DFT results

SmLuP2 (R-3m) by r2SCAN → atomic volume 22.8 Å³/atom
monoclinic Cu2O7Ti3 (C2/m, No. 12) by HSE06 → atomic volume 14.2 Å³/atom
Zr3Cr4Ge4 (I4/mmm) by PBEsol → atomic volume 15.8 Å³/atom
LiMgScIrO6 (R3) by r2SCAN → atomic volume 10.6 Å³/atom
rhombohedral F6MnTi (R-3, No. 148) by r²SCAN+U → atomic volume 13.9 Å³/atom
SrY2O4 (Pnma) by r2SCAN → atomic volume 14.6 Å³/atom [expt.: volume = 14.58 Å³/atom (diffraction)]
monoclinic Br3C2NS2 (P2_1/m, No. 11) by r²SCAN+D4 → atomic volume 26.3 Å³/atom
orthorhombic Na2O3Ti (Cmc2_1, No. 36) by r2SCAN → atomic volume 14.4 Å³/atom
tetragonal AsIn2Sb (P-4m2, No. 115) by HSE06+D3 → atomic volume 30.3 Å³/atom
monoclinic GeMnTe3 (Cc, No. 9) by r2SCAN → atomic volume 33.1 Å³/atom
monoclinic Br5FFe2 (C2/c, No. 15) by r²SCAN+U+rVV10 → atomic volume 26.0 Å³/atom
rhombohedral Ag3Cs2F12Zr (R-3m, No. 166) by r2SCAN → atomic volume 19.3 Å³/atom